formula & space group & system & experimental value & theory & remark & result \\
\hline
rhombohedral AsCl$_{3}$ & R-3 & at 2 GPa & - & DFT (LDA) & doubtful: it relaxed to a cell whose proportions differ from the given one's by over 8%; without LO-TO splitting & highest Γ-point phonon frequency 316 cm⁻¹ \\
hexagonal SrIr$_{3}$Ga$_{2}$ & P6/mmm & [1-100]–[11-20] shear strain: +3.38% & - & DFT (r2SCAN) & - & calculated E$_{g}$ 0.00 eV \\
tetragonal YGeTaO$_{6}$ & P4$_{2}$nm & - & - & OFR2 & - & average electron effective mass 1.16 mₑ \\
monoclinic Sc$_{6}$SnGeS$_{4}$ & C2/m & uniaxial strain ε = -2% along [010] & - & DFT (PBEsol) & - & mean atomic volume 18.6 Å³ per atom \\
tetragonal InGa$_{2}$AlSb$_{4}$ & P-42m & - & - & hybrid DFT (HSE06) & - & elastic Debye temperature θ$_{D}$ 259.3 K \\
Sb4SeS2 & R-3m & - & - & rev-vdW-DF2 & - & mean atomic volume 26.7 Å³ per atom \\
MgP2O6 & P-31m & - & - & DFT (r2SCAN) & - & harmonic average of the effective mass of holes over crystal directions 2.636 mₑ; Voigt–Reuss–Hill shear modulus 125.2 GPa; modulus of elasticity (Hill average) 307.8 GPa; C11 530.1 GPa; C12 160.6 GPa \\
triclinic BaCa$_{5}$Ir$_{2}$O$_{12}$ & P1 & - & - & DFT (r2SCAN) & - & crystal density 5.178 g/cm^3; nearest-neighbor distance averaged over all atoms 2.066 Å; a 6.620 Å; cell length b 6.657 Å; lattice parameter c 6.666 Å; mean bond length between the Ba site and its 6 nearest neighbours 2.562 Å \\
CdSe & P42/mnm & +4.5% biaxial strain in the (100) plane, other dimensions held & unstrained CdSe (hexagonal, P63mc): band gap = 1.8 eV & PBE0 & - & calculated direct band gap 1.803 eV \\
tetragonal CrNi$_{12}$Sn$_{3}$ & P4/mmm & - & - & optPBE-vdW & - & calculated E$_{g}$ 0.00 eV \\
rhombohedral LaFeO3 & R-3c & - & LaFeO3 (orthorhombic perovskite, Pnma): saturation moment per atom = 0.0088 μB (single crystal, in a saturating field, weak ferromagnetic moment of canted antiferromagnet, bulk) & DFT (PBEsol) & - & magnetic moment per atom 0.58 μB per atom \\
tetragonal Ti$_{2}$Ir$_{2}$Zn & P4/mbm & - & - & TM & - & average DOS within approximately ±0.2 eV of the Fermi level 0.746 states/eV per atom \\
trigonal PbRu$_{2}$S$_{6}$ & P-31m & - & - & DFT (r2SCAN) & - & mean atomic volume 18.9 Å³ per atom \\
orthorhombic Gd$_{3}$NbO$_{7}$ & C222$_{1}$ & - & - & DFT (r2SCAN) & - & magnetic moment per atom 1.91 μB per atom \\
cubic ScHfAl$_{4}$ & F-43m & - & - & PET-OMAD-S (machine-learned potential) & - & Voigt–Reuss–Hill shear modulus 74.70 GPa; modulus of elasticity (Hill average) 178.9 GPa; C11 207.7 GPa; C12 43.84 GPa; C44 70.22 GPa; polycrystalline Poisson's ratio ν (Hill average) 0.197 \\
TaRu & P4/mmm & -0.75% uniaxial strain along [001] & - & PET-OMat-S (machine-learned potential) & - & energy relative to the unstrained structure 0.585 meV/atom; applied uniaxial stress (σ > 0 for tension) -1.533 GPa \\
trigonal Co$_{3}$CuInSb & P3m1 & - & - & WC & - & magnetic moment per atom 0.19 μB per atom \\
CsNO2 & P3121 & - & CsNO2 (Pm-3m): formation enthalpy = -369.45 kJ/mol (298.15 K) & SevenNet-0 (machine-learned potential) & - & E$_{form}$ -1.00 eV per atom \\
tetragonal LuSbO$_{4}$ & I4$_{1}$/amd & - & - & DFT (PBEsol) & - & mean atomic volume 14.1 Å³ per atom \\
Fe$_2$Si$_2$U & I4/mmm & +0.75% biaxial strain in the (001) plane & - & DFT (LDA) & - & mean atomic volume 13.8 Å³ per atom \\
LaO2 & Fm-3m & - & - & DFT (PBEsol) & doubtful: a missing or small moment may come from starting with too little spin, or none & average DOS within approximately ±0.2 eV of the Fermi level 1.787 states/eV per atom; Fermi-surface average of v$_{F}$ 1.739 10⁵ m/s; ΔE (vs. C2/m phase) 300.9 meV/atom \\
tetragonal ScRh$_{2}$NiB & P4/mmm & - & - & PET-OMat-S (machine-learned potential) & - & E$_{form}$ -0.70 eV per atom \\
tetragonal ZnLuAlTe$_{4}$ & I-4 & - & - & DSH & - & calculated E$_{g}$ 2.73 eV \\
rhombohedral Ti$_{3}$Nb$_{3}$Au$_{2}$ & R32 & - & - & DFT (PBEsol) & - & reflectance (589 nm) 67.76 %; real refractive index (589 nm) 2.914; imaginary refractive index (589 nm) 4.565; real refractive index (193 nm) 1.287; imaginary refractive index (193 nm) 2.521 \\
rhombohedral AgZnIn$_{2}$ & R-3m & - & - & hybrid DFT (HSE06) & - & E$_{form}$ 0.02 eV per atom \\
cubic ZrPdPtTl & F-43m & - & - & DFT (PBEsol) & - & mean atomic volume 17.9 Å³ per atom \\
SrZn5P4 & P-3m1 & - & - & DFT (r2SCAN) & - & average DOS within approximately ±0.2 eV of the Fermi level 0.059 states/eV per atom \\
orthorhombic SnCu$_{3}$O$_{4}$ & Amm2 & - & - & hybrid DFT (HSE06) & - & calculated E$_{g}$ 0.00 eV \\
monoclinic Ta$_{2}$Nb$_{4}$FeIr & Pm & in the Ta$_{2}$V$_{4}$FeIr lattice & - & N12 & - & average DOS within approximately ±0.2 eV of the Fermi level 0.719 states/eV per atom \\
tetragonal MnGa$_{2}$Se$_{4}$ & I-4 & uniaxial strain ε = -0.5% along [001] & unstrained MnGa2Se4 (I-4): band gap = 2.5 eV (single crystal, 298 K, optical absorption edge) & TPSS & - & calculated E$_{g}$ 1.10 eV \\
monoclinic C$_{5}$H$_{13}$Cl$_{3}$N$_{2}$Mn & P2$_{1}$ & - & - & HLE17 & - & magnetic moment per atom 0.21 μB per atom \\
SnMgSSe & - & free-standing 2D crystal, strained +1.5% along both in-plane axes & - & DFT (r2SCAN) & - & harmonic average of the effective mass of holes over crystal directions 1.486 mₑ; energy relative to the unstrained structure 4.840 meV/atom; mean in-plane stress (σ$_{xx}$ + σ$_{yy}$)/2 (negative in compression) 1.452 N/m \\